Simulation summary

KBa2AlSe4 (P213)
functional: a learned potential, on a structure that the potential relaxed and DFT didn't
MLIP-relaxed volume (no DFT relaxation): 31.40 Å³/atom
ΔE_f with both energy and relaxation from an ML potential instead of DFT: -1.765 eV/atom
MLIP energy above competing phases (MLIP-relaxed structure, no DFT relaxation): 119 meV/atom

monoclinic calcium metavanadate (C2/m, monoclinic)
functional: r2SCAN+U
incompressibility: 34 GPa
lab value: bulk modulus = 49.1 GPa (powder, high-pressure synchrotron X-ray diffraction)

orthorhombic LiMgMnIn₁₄As₁₆ (Fmm2, orthorhombic)
functional: r2SCAN+rVV10
rigidity modulus: 25 GPa
Young's modulus of elasticity: 66 GPa

CaGaGeN3 (Cc), Cu on Ga's site
functional: the study of a defect (r2SCAN, against HSE06's band edges)
mid-gap defect formation energy in the most favourable chemical-potential limit: 3.35 eV

Fe9Te8 (P4mm)
functional: r2SCAN meta-GGA
remark: the magnetic order is undecided
largest site-resolved magnetic moment: 3.15 μ_B
μ_0M: 0.00 T
modulus of the electron spin polarization P(E_F): 0.00 %
energy gain of the FM state over the most stable alternative spin configuration: -111 meV per magnetic atom
lab value: Fe1.125Te (alloy, P4/nmm): ordered moment = 2.07 μB (for Fe, average per Fe, neutron diffraction)

Cs3Ga2Mo3Te7 (C2/m)
functional: r2SCAN+rVV10
formation energy from the elements: -0.7 eV/atom

monoclinic magnesium ruthenium silicide Mg₂RuSi₂ (C2/m, monoclinic)
functional: r2SCAN meta-GGA
D_calc: 4.08 g/cm3
formation energy with respect to competing phases: 30 meV/atom
cohesive energy: 4.18 eV/atom
DOS at E_F: 0.36 per eV per atom

W3P (I-42m)
functional: r2SCAN meta-GGA
incompressibility: 309 GPa